DFT results

1. ordered W0.5Mo0.5S2 (P-6m2): HSE06 theoretical maximum bandgap in the neighbourhood of the Fermi energy 1.452 eV, theoretical highest occupied to lowest unoccupied eigenvalue gap 1.452 eV; vs observed: W0.5Mo0.5S2 (alloy, P63/mmc): band gap 1.4 eV (photoluminescence at ambient conditions)
2. LaO8P2Y (I-4m2): HSE06 theoretical maximum bandgap in the neighbourhood of the Fermi energy 7.445 eV, theoretical highest occupied to lowest unoccupied eigenvalue gap 7.445 eV
3. Pb7S8Sb (Cm), far pair: PBE theoretical maximum bandgap in the neighbourhood of the Fermi energy 0.273 eV, theoretical highest occupied to lowest unoccupied eigenvalue gap 0.000 eV
4. stishovite (O2Si), V_O⁰ center, 24-atom cell: HSE06@PBE theoretical maximum bandgap in the neighbourhood of the Fermi energy 4.930 eV, theoretical highest occupied to lowest unoccupied eigenvalue gap 4.930 eV; vs observed: undoped O2Si (P42/mnm): optical gap 8.75 eV (single crystal, 290 K, optical absorption threshold)
5. Bi4GeTe7 (P-3m1), Sb_Te center (site 2 of 4), 1 in 21: r²SCAN+rVV10 theoretical maximum bandgap in the neighbourhood of the Fermi energy 0.560 eV, theoretical highest occupied to lowest unoccupied eigenvalue gap 0.000 eV; vs observed: undoped Bi4GeTe7 (P-3m1): band gap 0.21 eV (powder, temperature dependence of resistivity in the intrinsic region)
6. ZnCd3S4 (Cm), neutral S-on-Cd antisite (site 2 of 3), 32-atom cell: B3LYP theoretical maximum bandgap in the neighbourhood of the Fermi energy 2.322 eV, theoretical highest occupied to lowest unoccupied eigenvalue gap 2.322 eV
7. ordered MoS0.5Se1.5 (P3m1), S_i⁰ center, 24-atom cell: PBE0 theoretical maximum bandgap in the neighbourhood of the Fermi energy 1.538 eV, theoretical highest occupied to lowest unoccupied eigenvalue gap 1.538 eV
8. BaF6Pb (R-3m), V_F⁰ center, under +1.6% of biaxial strain in the (0001) plane, 24-atom cell: HSE06@PBE theoretical maximum bandgap in the neighbourhood of the Fermi energy 2.770 eV, theoretical highest occupied to lowest unoccupied eigenvalue gap 1.331 eV, M_tot per cell 0.999 Bohr magnetons, highest spin magnetic moment among all atomic sites 0.245 Bohr magnetons
9. ordered Ga0.5Al0.5As (P3m1): PBE theoretical maximum bandgap in the neighbourhood of the Fermi energy 1.031 eV, theoretical highest occupied to lowest unoccupied eigenvalue gap 1.031 eV
10. Mg2GeSiN4 (P21), Sb substituting for Si, 1 in 4: LDA theoretical maximum bandgap in the neighbourhood of the Fermi energy 2.451 eV, theoretical highest occupied to lowest unoccupied eigenvalue gap 0.000 eV
11. ordered PbCl0.5I1.5 (P3m1), H_i⁰ center, 36-atom cell: HSE06@PBE theoretical maximum bandgap in the neighbourhood of the Fermi energy 2.059 eV, theoretical highest occupied to lowest unoccupied eigenvalue gap 0.470 eV, M_tot per cell 1 Bohr magnetons, highest spin magnetic moment among all atomic sites 0.069 Bohr magnetons
12. ordered In0.75Ga0.25Se0.5S0.5 (P3m1), Cd_In center (next to 1 In and 3 S), 1 in 12: PBEsol+D3 theoretical maximum bandgap in the neighbourhood of the Fermi energy 0.295 eV, theoretical highest occupied to lowest unoccupied eigenvalue gap 0.000 eV
13. ScInN2 (P2/m): PBEsol theoretical maximum bandgap in the neighbourhood of the Fermi energy 1.519 eV, theoretical highest occupied to lowest unoccupied eigenvalue gap 1.519 eV
14. rock-salt PbTe (Fm-3m), neutral Pb interstitial, 32-atom cell: PBE (remark: doubtful: the moment doesn't fit the electron count, so bands are partly filled on this k-mesh) theoretical maximum bandgap in the neighbourhood of the Fermi energy 0.513 eV, theoretical highest occupied to lowest unoccupied eigenvalue gap 0.000 eV; vs observed: undoped PbTe (Fm-3m): band gap 0.32 eV (298 K)
15. Mo3S4Se2, Cl_S center (site 3 of 4) in a sheet, 1 in 12: PBE0@PBE (remark: doubtful) theoretical maximum bandgap in the neighbourhood of the Fermi energy 1.525 eV
16. ordered Cd0.5Zn0.5In2O4 (F-43m), V_O⁰ center (next to 1 Cd and 3 In), 28-atom cell: PBEsol theoretical maximum bandgap in the neighbourhood of the Fermi energy 0.411 eV, theoretical highest occupied to lowest unoccupied eigenvalue gap 0.411 eV
17. Li2O6WZr (R3), Ta_W center, 1 in 4: PBEsol theoretical maximum bandgap in the neighbourhood of the Fermi energy 3.061 eV, theoretical highest occupied to lowest unoccupied eigenvalue gap 0.000 eV
18. ZnS (P3m1): PBEsol+D3 theoretical maximum bandgap in the neighbourhood of the Fermi energy 2.181 eV, theoretical highest occupied to lowest unoccupied eigenvalue gap 2.181 eV; vs observed: ZnS (phase not stated): band gap 3.7 eV (0 K)
19. ordered WS1.75Se0.25 (Cm), Cl_S center (site 4 of 7), 1 in 14: r²SCAN+rVV10 theoretical maximum bandgap in the neighbourhood of the Fermi energy 0.733 eV, theoretical highest occupied to lowest unoccupied eigenvalue gap 0.000 eV
20. ordered W0.5Mo0.5Te2 (P-3m1): HSEsol theoretical maximum bandgap in the neighbourhood of the Fermi energy 1.135 eV, theoretical highest occupied to lowest unoccupied eigenvalue gap 1.135 eV
21. KMgP (Cmme), neutral H interstitial, under -4.5% of biaxial strain in the (110) plane (on the ordered crystal's own axes), 24-atom cell: PBEsol (remark: doubtful) theoretical maximum bandgap in the neighbourhood of the Fermi energy 0.910 eV
22. CdMgO3Zn (P3m1), In_Zn center, 1 in 4: PBE+U+D3(BJ) theoretical maximum bandgap in the neighbourhood of the Fermi energy 0.714 eV, theoretical highest occupied to lowest unoccupied eigenvalue gap 0.000 eV
23. PbGe2SiO8 (C2): PBE theoretical maximum bandgap in the neighbourhood of the Fermi energy 2.014 eV, theoretical highest occupied to lowest unoccupied eigenvalue gap 1.677 eV
24. perovskite KMgF3 (Pm-3m): PBE theoretical maximum bandgap in the neighbourhood of the Fermi energy 7.348 eV, theoretical highest occupied to lowest unoccupied eigenvalue gap 7.348 eV